Calculations on ZnInAlS4 (I-4) with r2SCAN+rVV10 yield an atomic volume of 22.3 Å^3/atom.
With DFT (r2SCAN), we obtain for Hf3NZr (Cm) a net spin moment of 0.00 Bohr magnetons per atom.
Calculations on GaSmZn (P63/mmc) with DFT (r2SCAN) yield a density of 7.49 g cm⁻³, an energy above the convex hull of competing phases of 23 meV atom⁻¹ and a DOS at the Fermi level of 0.39 per eV per atom.
With DFT (r2SCAN), we obtain for ordered Ba0.125Ca0.875NbO4 (P1) a shear modulus G of 34 GPa and an elastic modulus of 92 GPa.
With DFT (r2SCAN), we obtain for AlAuCd2S4 (I-42m) an atomic volume of 23.0 Å^3/atom.
Calculations on the (103) surface plane of Bi2Pd2Sr (P21/m) with r2SCAN+rVV10 yield an E_surf of 0.82 J/m².
Calculations on AlN3Zr4 (P63/mmc) with r2SCAN+rVV10 yield a compression modulus of 193 GPa.
With DFT-PBEsol, we obtain for AsIn2Se (P4/mmm) an atomic volume of 23.2 Å^3/atom.
Calculations on the (01-18) surface of La4Te3S (R-3m) with RPBE yield a hydrogen adsorption energy calculated with the RPBE functional of -0.23 eV.
With r2SCAN+rVV10, we obtain for Zn2Sn2AsP3 (C2) a compression modulus of 73 GPa.
With an optimally tuned hybrid (PBE-based), we obtain for Ag2GeMgTe4 (I-4) a tuned short-range Hartree–Fock exchange fraction of 32.1 % and a spread Ω of the Wannier function used in the optimal tuning of 3.21 Å².
With DFT (r2SCAN), we obtain for the (111) surface plane of Mg2Zn11 (Pm-3) a work function Φ of 4.35 eV.
Calculations on the (011) surface plane of NbO7Tb3 (C2221) with G0W0 from r2SCAN, with the vacuum from r2SCAN (remark: 4f levels left out) yield a G0W0 electron affinity of the most stable surface of 2.63 eV and an ionisation potential of the most stable crystal face from one-shot GW of 7.48 eV.
With DFT (r2SCAN), we obtain for the (10-11) surface of ReB2-type MnB2 (P63/mmc) an E_surf of 2.82 J/m².
With DFT (r2SCAN), we obtain for ordered Hg0.2Cd0.8S (R3m) an atomic volume of 25.5 Å^3/atom.
With DFT (r2SCAN), we obtain for the (001) surface plane of CuGe12P3Si16 (P1) an E_surf of 1.06 J/m².
With DFT (r2SCAN), we obtain for CaMgO6SrTe (Pc) an atomic volume of 12.1 Å^3/atom.
With HSE06+D3, we obtain for AgGaHg2Se4 (I-42m) a calculated Eg^dir of 0.65 eV, a calculated electronic band gap Eg with SOC included of 0.56 eV, a density of 7.14 g cm⁻³ and an energy above the convex hull of competing phases of 3 meV atom⁻¹.
With DFT (r2SCAN), we obtain for the (021) surface plane of In3La2Rh4 (Cmce) a work function Φ of 3.21 eV.
Calculations on α-NaFeO2 (R-3m) with r2SCAN+U yield a compression modulus of 128 GPa.
Calculations on ordered inverse spinel Mg2O4Ti with DFT (r2SCAN) yield an atomic volume of 10.7 Å^3/atom.
With DFT (r2SCAN), we obtain for the (001) surface plane of Mg5Pd6Sc (P2/m) (remark: on (001), S next to Mg, H to Pd) an activation barrier Ea for H2S(ads) dissociation calculated with the r2SCAN functional of 0.12 eV and a r2SCAN transition-state energy for H2S dissociation of -0.247 eV.
With DFT (r2SCAN), we obtain for the (101) surface of BiNbO4 (Pnna) an E_surf of 0.71 J/m².
With r2SCAN+rVV10, we obtain for the (11-20) surface of Cs4SrBr6 (R-3c) an ionization energy of 6.01 eV.
With hybrid DFT (HSE06), we obtain for ordered In0.5Ga0.5Br2 (P2/c) a calculated E_gap of 3.54 eV.
Calculations on tolovkite (IrSSb) (P213) with a search for surface states (r2SCAN) yield a calculated extent of unoccupied surface states into the band gap of 0.62 eV, a calculated in-gap extent of occupied surface states above the bulk VBM of 0.46 eV and a calculated portion of the bandgap spanned by surface states of 1.08 eV.
Calculations on Bi2CaF4S2 (I4/mmm) with hybrid DFT (HSE06) yield a calculated Eg^dir of 2.95 eV.
Calculations on the (010) surface plane of In2LaRh (Cmcm) with DFT (r2SCAN) yield a work function Φ of 3.12 eV.
With hybrid DFT (HSE06), we obtain for NaCuZrS3 (Cmcm) a calculated Eg^dir of 1.50 eV, a calculated electronic band gap Eg with SOC included of 1.47 eV, a density of 3.85 g cm⁻³ and an energy above the convex hull of competing phases of -11 meV atom⁻¹. As measured, NaCuZrS3 (Cmcm) has a band gap of 1.4 eV (powder, diffuse reflectance).
Calculations on the (332) surface of Zr4GaP (P4/mcc) with r2SCAN+rVV10 yield an E_surf of 2.16 J/m².
With DFT (r2SCAN), we obtain for NbOTi3 (Pm-3m) a compression modulus of 172 GPa.
With DFT (r2SCAN), we obtain for B2Ir3Sc (P6/mmm) an atomic volume of 12.8 Å^3/atom.